First-principles data

Al4Se3S [#156] / PBE+D3(BJ) / average volume per atom: 23.6 Å^3/atom
Ti2Mo3Ni [P3m1], at 10 GPa / LAK / average volume per atom: 15.2 Å^3/atom
Li4CaSe2I2 [#123] / MACE-MPA-0 (machine-learned potential) / average volume per atom: 27.5 Å^3/atom
GaAlP2 [Ima2] / MACE-MPA-0 (machine-learned potential) / average volume per atom: 20.8 Å^3/atom
Ba2SnO4 (barium orthostannate) [#62] / rigid-ion Morse (force field) / average volume per atom: 19.5 Å^3/atom; vs observed: Ba2SnO4 (I4/mmm): volume 16.17 Å³/atom (diffraction)
In2GaPAs2 [#156] / DFT-PBE / average volume per atom: 26.8 Å^3/atom
TiW2NbC4 [#25] / SCAN / average volume per atom: 10.7 Å^3/atom
Sr4Mg3FeF16 [#8] / PBE+U / average volume per atom: 14.2 Å^3/atom
Ta4NbN5 [#38] / LAK / average volume per atom: 11.1 Å^3/atom
Ag4Cu3Al [#25], biaxial ε_∥ = +3%, (100) plane / DFT-r2SCAN / average volume per atom: 15.3 Å^3/atom
Ga5AlN4P2 [#156], biaxial ε_∥ = -3%, (0001) plane / DFT-PBE / average volume per atom: 13.7 Å^3/atom
Cr2WHfN4 [#156], biaxial ε_∥ = -1%, (0001) plane / DFT-PBEsol (remark: doubtful) / average volume per atom: 9.2 Å^3/atom
Sr2HfSnO6 [#12], biaxial ε_∥ = +2%, (001) plane / DFT-PBE / average volume per atom: 14.1 Å^3/atom
HfZrTiN3 [#156], uniaxial [0001] strain of +1% / DFT-PBEsol / average volume per atom: 10.9 Å^3/atom
Hf2Zr3MoN6 [#8], biaxial ε_∥ = -0.75%, (100) plane / PET-OMat-S (machine-learned potential) / average volume per atom: 11.5 Å^3/atom
Mg3ZnSe4 [#65] / DFT-PBE / average volume per atom: 20.5 Å^3/atom
Si2GeO6 [#5], biaxial ε_∥ = +0.8%, (001) plane / vdW-DF-C09 / average volume per atom: 12.2 Å^3/atom
AuAgCu2In2 [#187] / DFT-PBE / average volume per atom: 18.1 Å^3/atom
cubic perovskite cesium cadmium fluoride [#221], biaxial ε_∥ = +3%, (111) plane / DFT-r2SCAN / average volume per atom: 18.6 Å^3/atom
L10 NiFe [#123], biaxial ε_∥ = +0.75%, (001) plane / DFT-PBEsol / average volume per atom: 11.0 Å^3/atom; vs observed: unstrained NiFe (P4/mmm): volume 11.49 Å³/atom (diffraction)
SrCaHf2O6 [#123], at 3 GPa / LAK / average volume per atom: 13.7 Å^3/atom
GeTiO3 [R-3] / DFT-PBEsol / average volume per atom: 14.0 Å^3/atom
zinc-blende SiGe [#216] / PET-OMat-S (machine-learned potential) / average volume per atom: 22.0 Å^3/atom
Tl2ClBr [R-3m] / PET-OMat-S (machine-learned potential) / average volume per atom: 36.7 Å^3/atom
Mg2SnGeO6 [#146], biaxial ε_∥ = -2%, (11-20) plane / PBE+D3(BJ) / average volume per atom: 10.5 Å^3/atom
spinel zinc thiochromite [#227] / DFT-PBE / average volume per atom: 18.0 Å^3/atom; vs observed: volume 17.72 Å³/atom (diffraction)
HfW3Mo2N6 [C2/m], at 4 GPa / DFT-PBE / average volume per atom: 10.3 Å^3/atom
TiCoAgAl [#99], biaxial ε_∥ = -2.4%, (001) plane / DFT-PBEsol / average volume per atom: 13.8 Å^3/atom
simple cubic tin / r2SCAN+D3(BJ) / average volume per atom: 27.9 Å^3/atom; vs observed: Sn (I41/amd): volume 27.06 Å³/atom (298 K, diffraction)
Ho2Co5B4 [#12] / DFT-PBE / average volume per atom: 11.6 Å^3/atom
bcc indium / r2SCAN+D3(BJ) / average volume per atom: 25.9 Å^3/atom; vs observed: In (I4/mmm): volume 26.14 Å³/atom (diffraction)
MnIrB2P2 [P1] / PET-OMat-S (machine-learned potential) (remark: doubtful: this method may have relaxed the cell to another structure than the given one) / average volume per atom: 11.3 Å^3/atom